* PdS2Cl6 [P-1]: HSE12 calculated bandgap energy 3.54 eV
* InZn2SrSi [I4mm, No. 107]: HSE06 calculated bandgap energy 0.00 eV
* Hf2SrBa2O7 [I4/mmm, No. 139]: HSE06 calculated bandgap energy 5.19 eV
* Hg2Zn2STe2Se [Pm]: HSE06 calculated bandgap energy 0.31 eV
* Ti4S5Se3 [Pm]: LDA calculated bandgap energy 0.00 eV
* ZrZnAlIn [Pmmm]: PBEsol calculated bandgap energy 0.00 eV
* Ir3Re [P63/mmc, No. 194]: mBEEF calculated bandgap energy 0.00 eV
* AlW2Ti3 [P4/mmm, No. 123]: LDA+SOC calculated bandgap energy 0.00 eV
* Ga2Sc2La [I4/mmm, No. 139]: WC calculated bandgap energy 0.00 eV
* Ir2BaBAs [I4mm, No. 107]: HSEsol calculated bandgap energy 0.00 eV
* RhLaP [I41md, No. 109]: HSE12s calculated bandgap energy 0.00 eV; vs experiment: band gap 0 eV (a metal, no gap)
* YAu5 [P6/mmm]: HSE06 calculated bandgap energy 0.00 eV
* RhRuZrAg [F-43m, No. 216]: HSEsol calculated bandgap energy 0.00 eV
* WPtGe [P4/nmm]: WC calculated bandgap energy 0.00 eV
* Al2In3NAs4 [R3m, No. 160]: LDA calculated bandgap energy 0.00 eV
* α-calcium difluoride, -2.25% [111] uniaxial strain: LDA calculated bandgap energy 7.48 eV; vs experiment: unstrained CaF2 (Fm-3m): band gap 11.92 eV
* CuAgZn [P3m1, No. 156]: HSEsol+SOC calculated bandgap energy 0.00 eV
* PbK2Br4 [C2/m, No. 12]: PBEsol calculated bandgap energy 2.80 eV
* PbZn2SeS3 [Cm, No. 8]: r2SCAN+SOC calculated bandgap energy 0.75 eV
* RuNb3 [Fm-3m, No. 225]: mBEEF calculated bandgap energy 0.00 eV
* Na3LiH4Te4 [P1]: HSE06 calculated bandgap energy 3.34 eV
* Ni5TiSb [P4/mmm, No. 123]: LDA calculated bandgap energy 0.00 eV
* GeSSe [Cmmm, No. 65]: HSE06+D3(BJ) calculated bandgap energy 2.24 eV
* Ge3Si11 [R3m, No. 160]: HSE06 calculated bandgap energy 1.09 eV
* ZnRbSb [P-6m2, No. 187], lattice fixed to that of KZnSb: PBEsol calculated bandgap energy 0.57 eV
* orthorhombic platinum monogermanide: HSE12s+SOC calculated bandgap energy 0.00 eV; vs experiment: band gap 0 eV (a metal, no gap)
* LiSbTe2 [P4mm, No. 99]: sX-LDA (remark: doubtful: the gap is so narrow that the bands may be crossed or inverted) calculated bandgap energy 0.06 eV
* In3Al3P5N [P3m1]: HSE03 calculated bandgap energy 0.24 eV
* VNbMg4As6 [Cm, No. 8]: WC calculated bandgap energy 0.00 eV
* Hf2PbBaO6 [Imm2, No. 44]: HSE06 calculated bandgap energy 4.86 eV
* Ga2SeTe2 [Imm2, No. 44], at 2 gigapascals: HSE06 calculated bandgap energy 1.85 eV; vs experiment: Ga2SeTe2 (defect zincblende with ordered vacancy planes, F-43m) at ambient pressure: band gap 1.22 eV (optical transmission and reflectance)
* C2F6O3 [P-1], at 4.5 GPa: rVV10 calculated bandgap energy 4.35 eV